When a (100) slab of In2AlAs3 (I-4m2, no. 119) (8.4 Å thick layer) is calculated with HSE06@PBE, the calculated lowest direct bandgap is 1.653 eV.

When a (11-20) slab of cadmium germanium phosphide (CdGeP2) (R3m, no. 160) (8.0 Å thick layer) is calculated with LDA, the calculated lowest direct bandgap is 0.590 eV. When bulk CdGeP2 (chalcopyrite, I-42d) is measured, the band gap is 1.72 eV.

We ran LDA on a nanosheet of BiSbTe2Se (R3m, no. 160) (1L) and found that its calculated lowest direct bandgap is 0.970 eV.

When sodium bismuth sulfide (NaBiS2) (Fdd2, no. 43) is calculated with revPBE+D3(BJ), the calculated lowest direct bandgap is 1.281 eV. In the lab, NaBiS2 (alloy, Fm-3m) shows a band gap of 1.4 eV (nanostructure, optical absorption).

We ran HSE06@PBE on a (11-20) slab of ordered Na0.75Li0.25S (P-6m2, no. 187) (6.5 Å thick layer) and found that its calculated lowest direct bandgap is 2.372 eV.

When ordered Hf0.5Zr0.5O2 (P21/m, no. 11) is calculated with HSE06@PBE, the calculated lowest direct bandgap is 6.311 eV.

When a (100) slab of In2NP (Pmn21, no. 31) (3.8 Å thick layer) is calculated with PBEsol, the calculated lowest direct bandgap is 1.697 eV.

When the (001) surface of β-TaNO (P21/c) (10.3 Å film) is calculated with PBEsol, the calculated lowest direct bandgap is 1.846 eV. Experimentally, bulk TaNO (P21/c) has a smallest direct gap of 2.67 eV (powder, optical).

We ran HSE06 on a (001) film of Mg2ZnO3 (about 9 Å thick ({110} on the underlying cubic axes), with Cd for the outermost Mg) and found that its calculated lowest direct bandgap is 1.454 eV.

When a (010) slab of TiSiN2O (Cc, no. 9) (5.8 Å thick layer) is calculated with HSE06, the calculated lowest direct bandgap is 3.146 eV.

We ran LDA on the (001) surface of orthorhombic InS (Pnnm) (7.9 Å film) and found that its calculated lowest direct bandgap is 1.284 eV. Experiment gives bulk InS (Pnnm) a smallest direct gap of 2.44 eV (single crystal, 300 K, optical measurements).

When a (010) slab of GeSi2N4 (P21/m, no. 11) (7.4 Å thick layer) is calculated with HSE06@PBE, the calculated lowest direct bandgap is 2.340 eV.

When BN (Fmm2) is calculated with revPBE, the calculated lowest direct bandgap is 4.522 eV. When BN (hexagonal (layered), P63/mmc) is measured, the smallest direct gap is 6.42 eV (film, 300 K, photocurrent excitation spectroscopy).

When wolframite-type MgWO4 (P2/c) is calculated with HSE06@PBE, the calculated lowest direct bandgap is 5.136 eV. Experimentally, it has a band gap of 4.06 eV (wolframite, monoclinic).

We ran PBEsol+D3(BJ) on a nanosheet of Bi3SbTe6 (Pm, no. 6) (1L) and found that its calculated lowest direct bandgap is 1.121 eV.

We ran LDA on a nanosheet of MgPb3O4 (I4mm, no. 107) (2-layer) and found that its calculated lowest direct bandgap is 2.565 eV.